{"formula": "lead mercury gallium oxide (Pb2HgGa2O6)", "sg": "R-3m", "xc": "MACE-MPA-0 (machine-learned potential)", "lowest optical phonon at the zone centre (negative if imaginary) [cm⁻¹]": -110.8}
{"formula": "HfMoO4", "sg": "Pc", "xc": "DFT (PBE)", "volume [Å³/atom]": 11.2}
{"formula": "WPtS2Se2", "sg": "C2/m", "case": "1 GPa", "xc": "r²SCAN+rVV10", "longest distance from Pt to its first shell of neighbours [Å]": 2.543, "change in volume [%]": -2.652}
{"formula": "VMnB2", "sg": "Amm2", "xc": "DFT (PBEsol)", "density of states within about 0.2 eV of the Fermi level [states/eV per atom]": 0.693, "mean Fermi velocity [10⁵ m/s]": 2.681, "spin polarisation near the Fermi level [%]": 34.52, "largest spin moment on one atom [μB]": 1.267}
{"formula": "Fe-Pt-Ni compound FePtNi6", "sg": "P4/mmm", "case": "-3% (001) biaxial strain", "xc": "EAM (force field)", "energy relative to the unstrained cell [meV/atom]": 12.25, "mean in-plane stress, positive in tension [GPa]": -6.313}
{"formula": "KCaWNbO6", "sg": "F-43m", "case": "5 GPa", "xc": "r2SCAN meta-GGA", "volume [Å³/atom]": 12.2}
{"formula": "w-BN", "case": "uniaxially strained by -1.5% along [0001]", "expt.": "unstrained BN (phase not stated): static permittivity 4 (ceramic, hot-pressed, approximate)", "xc": "PBEsol+D3(BJ)", "static dielectric constant": 6.7}
{"formula": "Pd-Co-Ni compound PdCoNi6", "sg": "R-3m", "xc": "r2SCAN meta-GGA", "density of states within about 0.2 eV of the Fermi level [states/eV per atom]": 0.970, "spin polarisation near the Fermi level [%]": -71.35, "largest spin moment on one atom [μB]": 2.087}
{"formula": "WReS2Se2", "sg": "P3m1", "xc": "SCAN", "density of states within about 0.2 eV of the Fermi level [states/eV per atom]": 0.455}
{"formula": "bismuth aluminum oxide (BiAl3O6)", "sg": "Cm", "xc": "DFT (PBE)", "remark": "doubtful", "hole mass (harmonic mean over directions) [m_e]": 3.304}
{"formula": "titanium molybdenum phosphide (TiMoP)", "sg": "Pmn2_1", "case": "+1.2% (001) biaxial strain", "xc": "DFT (PBEsol)", "longest distance from Ti to its first shell of neighbours [Å]": 2.785, "strain normal to the (001) plane [%]": -0.836}
{"formula": "gray tin (Sn)", "expt.": "Sn (diamond cubic (alpha-Sn), Fd-3m): highest zone-centre phonon 198 cm⁻¹ (film, 300 K, Raman spectroscopy)", "xc": "SCAN", "remark": "without LO-TO splitting", "highest zone-center phonon [cm-1]": 183}
{"formula": "chromium bromide (CrBr3)", "case": "two-dimensional crystal, biaxially strained in plane by +1.5%", "xc": "DFT (PBE)", "mean distance to the nearest neighbour [Å]": 2.531, "height between the outermost atoms [Å]": 2.857, "shortest distance from Cr to its first shell of neighbours [Å]": 2.531, "longest distance from Cr to its first shell of neighbours [Å]": 2.531}
{"formula": "PtZnSeTe", "sg": "P4/mmm", "xc": "r2SCAN meta-GGA", "formation energy [eV/atom]": -0.28}
{"formula": "Ag-Ni-Al compound AgNiAl2", "sg": "P-6m2", "xc": "DFT-LDA", "calculated band gap [eV]": 0.00}
{"formula": "zirconium sulfide (ZrS2)", "sg": "P-3m1", "expt.": "bulk modulus 32.7 GPa (powder, synchrotron XRD without pressure medium)", "xc": "PBE+D3(BJ)", "bulk modulus [GPa]": 39}
{"formula": "Ba", "sg": "P6_3/mmc", "xc": "RPBE", "remark": "doubtful", "mean Fermi velocity [10⁵ m/s]": 1.901}
{"formula": "orthorhombic BaTiO3", "case": "+1.5% (010) biaxial strain", "xc": "DFT (PBEsol)", "remark": "doubtful", "hole mass (harmonic mean over directions) [m_e]": 1.221}
{"formula": "GeTi3C3Sn", "sg": "P3m1", "xc": "PET-OMat-S (machine-learned potential)", "remark": "doubtful: it includes the strain energy of another functional's geometry", "formation energy [eV/atom]": -0.05}
{"formula": "LuGaAl2O6", "sg": "R3", "xc": "revPBE", "electron effective mass [m_e]": 0.35}
{"formula": "indium gallium antimonide (InGa2Sb3)", "sg": "R3", "xc": "MACE-MPA-0 (machine-learned potential)", "remark": "without LO-TO splitting", "highest zone-center phonon [cm-1]": 200}
{"formula": "hafnium zirconium titanium oxide (HfZr2TiO8)", "sg": "Cmm2", "case": "-4.5% (001) biaxial strain", "xc": "mBJ", "remark": "doubtful", "electron effective mass [m_e]": 1.84}
{"formula": "MoGeSi", "sg": "I4mm", "case": "+1.5% biaxial strain in the (001) plane", "xc": "DFT (PBEsol)", "lattice constant a [Å]": 3.294, "lattice constant c [Å]": 7.962, "density [g/cm³]": 7.561, "mean distance to the nearest neighbour [Å]": 2.615, "shortest distance from Mo to its first shell of neighbours [Å]": 2.647, "longest distance from Mo to its first shell of neighbours [Å]": 2.716}
{"formula": "CoFe", "sg": "C2/m", "case": "+3% uniaxial strain along [010]", "expt.": "unstrained CoFe (Pm-3m): volume 11.66 Å³/atom (diffraction)", "xc": "DFT (PBE)", "volume [Å³/atom]": 11.5}